First-principles data

The (101) surface of Hf-Ni compound Hf2Ni in I4/mcm, #140 (no spin) was studied in r2SCAN, where its workfunction equals 3.69 eV. Within r2SCAN+rVV10, the indium tin antimonide InSnSb9 in R3m, #160 is found to have a formation energy per atom of 0.00 eV atom⁻¹. Within HSE06, Sc2(CHN2)(CH2O2N)(OH)2F2 in P1, #1 is found to have a magnetic moment of 0.00 Bohr magnetons per atom. Within anisotropic Eliashberg theory in r2SCAN, the niobium beryllium carbide NbBe2C2 in P6_3/mmc, #194 (spin-orbit: if heavy) is found to have an anisotropic Eliashberg Tc with the r2SCAN functional (incl. SOC correction, if any) of 27.8 K. Within r2SCAN+rVV10, TlSb2I3 in C2/m is found to have a magnetic moment of 0.00 Bohr magnetons per atom. Within r2SCANh, Zn2Ti3O8 in C2/m is found to have a magnetic moment of 0.00 Bohr magnetons per atom. the sodium thallium sulfide NaTlS in Pnma, #62 was studied in PBEsol, where its shear modulus equals 14 GPa and its Young's modulus equals 36 GPa. CuBe2BS4 in Pmn2_1, #31 was studied in r2SCAN, where its εs equals 7.8. Within PBEsol, the copper chromium telluride CuCr2Te4 in Fd-3m, #227 is found to have a phonon contribution to the resistivity at T = 300 K along the best-conducting axis of 59.03 μΩ-cm, an average phonon-limited current spin polarization of -69 %, a magnitude of the mean phonon-limited current spin polarization of 69 % and a maximum current spin polarization in any direction (electron–phonon scattering only) of 69 %. the Dy-Au-Al compound DyAuAl in Pnma, #62 was studied in r2SCAN, where its line resistivity at 8 nm linewidth and 300 K (square cross-section, r2SCAN) equals 38.2 μΩ-cm. Within r2SCAN+rVV10, Mo3Te2Se4 in Cm, #8 is found to have a compression modulus of 43 GPa. MnGe2O6 in P42/mnm (temperature: 300, grain: 20) was studied in Boltzmann equation in r2SCAN+U, where its mean relative phonon linewidth at 300 K (BTE, r2SCAN+U) equals 0.80 % and its relative contribution of phonon coherences to the lattice thermal conductivity at 300 K (BTE, r2SCAN+U) equals 1.37 %. Within r2SCAN, the indium iridium oxide In6IrO12 in R-3, #148 is found to have a formation energy per atom of -1.59 eV atom⁻¹. The (101) surface of mercury zinc beryllium telluride HgZn2Be7Te10 in P-4m2, #115 was studied in r2SCAN+rVV10, where its γ_surf equals 0.55 J m-2. HgBr2 in P-3m1 was studied in r2SCAN+rVV10, where its magnetic moment equals 0.00 Bohr magnetons per atom. Within r2SCAN, the (001) surface of lithium oxide Li2O in Pnma, #62 is found to have an E_vac − E_VBM of 3.96 eV. Within r2SCAN, the Ca-Pd compound Ca9Pd in P-31m, #162 is found to have a compression modulus of 19 GPa. Within isotropic Eliashberg theory in r2SCAN, the rhodium boride Rh2B in P6_3/mmc, #194 (spin-orbit: if heavy) is found to have a superconducting Tc within the isotropic approximation to Eliashberg theory of 1.2 K. Lu3Al(TeO6)(BO3)2 in R3 was studied in HSE06, where its theoretical bandgap energy equals 5.71 eV. Within r2SCAN+rVV10, Tl2MgS4 in Fd-3m is found to have a formation energy per atom of -0.56 eV atom⁻¹. Within r2SCAN, for the best-conducting or the mean polarisation, Ga2AlO4 in Imma is found to have a first plasmon energy Ep (best-conducting or mean polarisation) of 1.64 eV. HBO2 in P2_1, #4 was studied in r2SCAN, where its mean atomic volume equals 6.9 Å³/atom. In experiments on HBO2 (P21/c), the volume is 8.79 Å³/atom (183 K, diffraction). CsAsCl2F2 in Cmcm, #63 was studied in HSE06, where its mean atomic volume equals 35.4 Å³/atom. Ti6NbCN6 in R3m (spin-orbit: if heavy) was studied in linear response in r2SCAN, where its λep equals 0.86. Within r2SCAN, La2TiTaO3N3 in Pc, #7 is found to have a mean atomic volume of 12.8 Å³/atom. Na2ZnPbSn4 in Cc was studied in phonons at Γ and the response to a field (r2SCAN), where its static dielectric constant used in AMSET equals 30.6 and its polar phonon effective energy ħω_eff equals 12 meV. Y3CP in C2/m, #12 was studied in r2SCAN, where its formation energy per atom equals -0.94 eV atom⁻¹. Fr2Si4O9 in C2/m was studied in r2SCAN, where its compression modulus equals 26 GPa. Within r2SCAN, the (170) surface of niobium technetium boride NbTcB3 in Cmcm, #63 is found to have a γ_surf of 2.53 J m-2. Within HSE06, ZnSi2PN5 in Cm, #8 is found to have a theoretical smallest direct band-gap energy Eg,dir of 4.17 eV. the Y-Zn-Sn compound YZnSn in P6_3/mmc, #194 (gap: HSE06, wavelength: 365, period: 100, width: 30, height: 150) was studied in Meep, on PBEsol, where its polarization extinction ratio (PER) of the wire grid at 365 nm equals 36.1 dB and its wire-grid transmittance T at λ = 365 nm equals 65 %. The (21-1) surface of lead tin oxide PbSn2O6 in P2_1/c, #14 was studied in r2SCAN, where its γ_surf equals 1.30 J m-2.